DFT results

Formula & Space group & Case & measured & Functional & Remark & Result \\
\hline
PtNi & #166 & - & Ni0.5Pt0.5 (alloy, Fm-3m): ordered moment = 0.28 μB (for Ni, magnetic diffuse neutron scattering) & r2SCAN & - & density of states within about 0.2 eV of the Fermi level 0.639 states/eV per atom; mean Fermi velocity 5.388 10⁵ m/s; spin polarisation near the Fermi level -44.17 %; largest spin moment on one atom 0.967 μB \\
WNi$_{8}$ & #139 & -1.2% [100] uniaxial strain & - & HSE06 & - & theoretical band gap 0.00 eV \\
Sn$_{3}$PtS$_{7}$Te & #160 & +2% [0001] uniaxial strain & - & r2SCAN & - & theoretical band gap 0.66 eV \\
copper(I) telluride (Cu$_{2}$Te) & #14 & - & - & HSE06+D3(BJ) & - & theoretical smallest direct gap 1.019 eV \\
PbFCl-type NdSF & - & - & refractive index = 2.04 (at 589 nm, middle principal value) & M08-HX & - & onset of strong absorption (10 per μm) 4.010 eV; reflectance at 589 nm 16.97 %; refractive index at 589 nm 2.401; extinction coefficient at 589 nm 0.000; refractive index at 193 nm 2.225; extinction coefficient at 193 nm 0.721 \\
Zr$_{2}$BP & #63 & - & - & PBEsol & - & elastic Debye temperature 461.5 K \\
Fe$_{3}$Al$_{2}$Si$_{4}$ & #63 & - & - & r²SCAN+rVV10 & doubtful: it includes the strain energy of another functional's geometry & formation energy -0.27 eV/atom \\
RbCo$_{3}$O$_{6}$ & #12 & - & - & PBEsol & - & formation energy -1.30 eV/atom \\
Ba$_{2}$PbS$_{3}$ & #164 & P3m1 atomic arrangement with 17% mixed pairs & - & LDA & doubtful: it includes the strain energy of another functional's geometry & energy relative to the P-3m1 order with 33% unlike pairs 0.144 meV/atom \\
Zn$_{2}$OCl$_{2}$ & #70 & +1% [001] uniaxial strain & - & r²SCAN0 & - & theoretical smallest direct gap 5.050 eV \\
ReFeCoGe & #216 & - & - & PBEsol & - & formation energy 0.16 eV/atom \\
Be$_{2}$CuAlTe$_{4}$ & #121 & - & - & r2SCAN & - & elastic Debye temperature 288.9 K \\